We ran GGA-PBEsol on PbSnS2 (R-3m) and found that its calculated band gap is 0.00 eV. As measured, PbSnS2 (Pnma) has an optical gap of 1.05 eV.

We ran GAM on VCr3Se3S3 (P1) (remark: not the ground state) and found that its net spin moment is 1.10 μ_B/atom.

When CaNiCuSi2 (I-4m2) is calculated with r2SCAN meta-GGA, the N(E) within ~0.2 eV of EF is 0.473 states/eV per atom.

When Cu2GeSeTe2 (Cm) is calculated with r2SCAN meta-GGA, the average volume per atom is 25.0 Å³/atom.

When Sc2Al3Ge (R-3m) is calculated with HSE06 hybrid DFT, the ΔHf is -0.54 eV atom⁻¹.

When CoCuAl2 (Cmme) is calculated with GGA-PBEsol (remark: without LO-TO splitting), the ω_max(Γ) is 524 cm^-1.

We ran PET-OMat-S (machine-learned potential) on Sr2In2O5 (C2/m) and found that its average volume per atom is 15.4 Å³/atom. Measurements on Sr2In2O5 (Ima2) find a volume of 15.46 Å³/atom (diffraction).

When AgPb2Br5 (C2/c) is calculated with r²SCAN+rVV10+SOC (remark: doubtful: it includes the strain energy of another functional's geometry), the ΔHf is -1.02 eV atom⁻¹.